formula	space group	case	functional	result	experiment
Ba2BiAlS5	Pnma, no. 62	gap: own, wavelength: 248, period: 100, width: 30, height: 150	Meep, on r2SCAN	wire-grid extinction ratio at 248 nm 30.8 dB; wire-grid transmittance at 248 nm 46 %	-
Cu2AuVSe4	P-42m, no. 111	-	DFT (r2SCAN)	bulk modulus 38 GPa	-
ZrMoTe2S2	P-3m1, no. 164	temperature: 300, bands: hse06, doping: 20	Boltzmann transport at a constant relaxation time (r2SCAN's bands fitted to HSE06's, with spin-orbit coupling)	Seebeck coefficient with 10²⁰ electrons per cm³ at 300 K from the bands alone -109 μV/K; conductivity mass with 10²⁰ electrons per cm³ at 300 K 0.70 mₑ; complexity factor with 10²⁰ electrons per cm³ at 300 K 3.0; peak power factor with electrons at 300 K for 10 fs 8.7 μW/(cm K²); peak power factor with electrons at 300 K for 10 fs along the best axis 13.0 μW/(cm K²); ratio of the best axis's peak power factor with electrons at 300 K to the worst axis's at that doping 1000	-
Th3As4	Pnma, no. 62	-	hybrid DFT (HSE06)	formation energy -1.38 eV per atom	-
Ti5Sb3	P63/mcm	-	DFT (r2SCAN)	shear modulus 26 GPa; Young's modulus 72 GPa	-
PtGa2V2Te7	P3m1	-	r2SCAN+D4	shear modulus 20 GPa; Young's modulus 50 GPa	-
In4WO5	I4/m, no. 87	-	r2SCAN+rVV10	bulk modulus 96 GPa	-
HfTi2SnO7	Cm	-	DFT (r2SCAN)	net magnetic moment 0.00 μB per atom	-
Hf2InP	P63/mmc, no. 194	-	DFT (r2SCAN)	volume 20.6 Å³ per atom	-
KCuTe4	P212121, no. 19	-	hybrid DFT (HSE06)	theoretical band gap 1.10 eV	-
Lu2Si2O7	C2/m	temperature: 300	Boltzmann equation in PET-MAD, on a structure that the potential relaxed and DFT didn't	share of the lattice thermal conductivity that is tunnelling between modes at 300 K by the Boltzmann equation in a learned potential 2.81 %; share of the heat-carrying phonons' scattering that is by four-phonon collisions at 300 K by the Boltzmann equation in a learned potential 11.9 %; free path beyond which half of the heat is carried at 300 K by the Boltzmann equation in a learned potential 56.0 nm; lattice thermal conductivity along a at 300 K by the Boltzmann equation in a learned potential 8.93 W/(m K); lattice thermal conductivity along b at 300 K by the Boltzmann equation in a learned potential 5.91 W/(m K); lattice thermal conductivity along c at 300 K by the Boltzmann equation in a learned potential 7.90 W/(m K)	thermal conductivity 8.7 W/(m K) (polycrystal, 295 K, steady-state thermoreflectance)
manganese tetrafluoride (MnF4)	I41md, no. 109	-	r2SCAN+U	volume 11.4 Å³ per atom	-
Zn2InOF5	Cmmm, no. 65	-	hybrid DFT (HSE06)	theoretical least direct gap 4.10 eV	-
Ti3RuRh2SiP2	Amm2	-	r2SCAN+rVV10	formation energy -1.14 eV per atom	-
PbC2NH8I2Br	P1, no. 1	-	DD-RSH-CAM with spin-orbit coupling	theoretical band gap 2.14 eV	-
Cs2NaS	P63/mmc, no. 194	-	vdW-DF3-opt2	density 2.83 g/cm³; energy above competing phases 90 meV/atom; states at Fermi level 0.35 per eV per atom	-
Tb3HfS6	Pnnm, no. 58	-	r2SCAN+rVV10	formation energy -2.29 eV per atom	-
Cs2Nd2(SeO3)(TeO3)I4	Pm, no. 6	temperature: 300	DFT (r2SCAN)	lattice thermal conductivity in its best direction at 300 K by the Boltzmann equation in r2SCAN 0.46 W/(m K); mean lattice thermal conductivity with one isotope of each element at 300 K by the Boltzmann equation in r2SCAN 0.37 W/(m K); share of the heat-carrying phonons' scattering that is by four-phonon collisions at 300 K by the Boltzmann equation in r2SCAN 29.0 %; free path beyond which half of the heat is carried at 300 K by the Boltzmann equation in r2SCAN 1.8 nm; lattice thermal conductivity along a at 300 K by the Boltzmann equation in r2SCAN 0.46 W/(m K); lattice thermal conductivity along b at 300 K by the Boltzmann equation in r2SCAN 0.43 W/(m K)	-
Fe2O3	C2/c	-	r2SCAN+U	formation energy -1.66 eV per atom	Fe2O3 (haematite, R-3c): formation enthalpy -824.2 kJ/mol (298.15 K)
LiAl3O4(OH)2	R3m, no. 160	-	hybrid DFT (HSE06)	theoretical band gap 7.85 eV	-
ThCu5Sn	Pnma, no. 62	(111) face	r2SCAN+rVV10	work function 3.39 eV	-
NH4In4Br5	P-4, no. 81	-	DFT (r2SCAN)	electronic permittivity by r2SCAN 5.77	-
GeSb3O6	P21, no. 4	-	DFT (r2SCAN)	formation energy -1.40 eV per atom	-
MgSnN2	P-4m2	temperature: 300	DFT (PBEsol)	lattice thermal conductivity in its best direction at 300 K by the Boltzmann equation in PBEsol 86.07 W/(m K); mean lattice thermal conductivity with one isotope of each element at 300 K by the Boltzmann equation in PBEsol 91.03 W/(m K); share of the heat-carrying phonons' scattering that is by four-phonon collisions at 300 K by the Boltzmann equation in PBEsol 3.4 %; free path beyond which half of the heat is carried at 300 K by the Boltzmann equation in PBEsol 173.1 nm; lattice thermal conductivity along a at 300 K by the Boltzmann equation in PBEsol 86.07 W/(m K); lattice thermal conductivity along b at 300 K by the Boltzmann equation in PBEsol 86.07 W/(m K)	-